Cu<sub>15</sub>AuZn<sub>4</sub> (P4/mmm)
functional: DFT-r2SCAN
interband ε<sub>2</sub> at 0.5 eV: 62
interband ε<sub>2</sub> at 0.75 eV: 20
interband ε<sub>2</sub> at 1 eV: 8.8
interband ε<sub>2</sub> at 1.25 eV: 5.0
interband ε<sub>2</sub> at 1.5 eV: 3.1
interband ε<sub>2</sub> at 2 eV: 4.4

Ti4PTe5 (C2/m)
functional: DFT-r2SCAN
mean Ti Bader volume: 10.9 Å3
mean P Bader volume: 23.4 Å3
mean Te Bader volume: 34.1 Å3

Cs<sub>2</sub>LaF<sub>6</sub> (P-62m)
functional: DFT-HSE06
largest absolute integrated magnetization in any F atomic sphere: 0.22 Bohr magnetons

C5H5N3O (P21/c)
functional: DFT-HSE06
theoretical direct band gap: 4.24 eV
bandgap calculated with spin–orbit coupling (SOC): 4.22 eV

LiAgP<sub>2</sub>S<sub>6</sub> (C2/c)
functional: DFT-r2SCAN
distance to the convex hull: 59 meV per atom
atomisation energy per atom: 3.31 eV per atom
crystallographic density D<sub>x</sub>: 2.91 g/cm3

Ba2EuSbO6 (Fm-3m)
functional: DFT-r2SCAN
EFG V<sub>zz</sub> (Ba): -0.193 ×10²¹ V/m²
asymmetry parameter of the electric field gradient at Ba: 0.00
Ba quadrupolar coupling magnitude: 1.10 MHz
highest-frequency Ba NQR line: 0.550 MHz
EFG V<sub>zz</sub> (Sb): -0.077 ×10²¹ V/m²
asymmetry parameter of the electric field gradient at Sb: 0.00

Ba<sub>6</sub>Ni<sub>25</sub>S<sub>27</sub> (Pm-3m)
functional: DFT-r2SCAN
mean atomic volume: 17.4 Å³ per atom
experiment: volume 17.54 Å³/atom (diffraction)

La<sub>3</sub>RhIn<sub>3</sub>Si<sub>2</sub> (P-62m)
functional: DFT-r2SCAN
EFG V<sub>zz</sub> (La): -3.14 ×10²¹ V/m²
asymmetry parameter of the electric field gradient at La: 0.45
La quadrupolar coupling magnitude: 15.6 MHz
highest-frequency La NQR line: 3.28 MHz
EFG V<sub>zz</sub> (Rh): 4.97 ×10²¹ V/m²
asymmetry parameter of the electric field gradient at Rh: 0.00

Cs2VOF5 (I4mm)
functional: DFT-r2SCAN
hole effective mass m<sub>h</sub>* in the (001) plane: 14 m_0

CaBe2Ge2-type GdIr<sub>2</sub>Si<sub>2</sub>
functional: DFT-r2SCAN
formation energy per atom: -1.12 eV per atom

Cs<sub>2</sub>TlInI<sub>6</sub> (R-3)
functional: r2SCAN+rVV10
mean Cs Bader volume: 43.9 Å3
mean Tl Bader volume: 30.9 Å3
mean In Bader volume: 17.6 Å3
mean I Bader volume: 53.3 Å3

Ba5La3S8 (R-3m)
functional: r2SCAN+rVV10
real part of the dielectric function at 633 nm: 1.5
Im(ε) at 633 nm: 1.3

ZnNiF<sub>4</sub> (P-1)
functional: r2SCAN+U
nearest-neighbour Zn–F distance: 1.90 angstrom
nearest-neighbour Ni–F distance: 1.91 angstrom

K<sub>3</sub>VTe<sub>4</sub> (I-43m)
functional: r2SCAN+rVV10
distance to the convex hull: 51 meV per atom
atomisation energy per atom: 3.08 eV per atom
crystallographic density D<sub>x</sub>: 3.85 g/cm3
formation energy with SOC: -0.866 eV per atom

Au₂CeCl₆ (C2/c, monoclinic)
functional: r2SCAN+rVV10
net spin moment μ<sub>S</sub> from a spin-orbit calculation: 0.11 μB per formula unit

V<sub>6</sub>FeIr (Pm-3)
functional: DFT-r2SCAN
C<sub>11</sub>: 428 GPa
C<sub>12</sub>: 115 GPa
C<sub>44</sub>: 91.9 GPa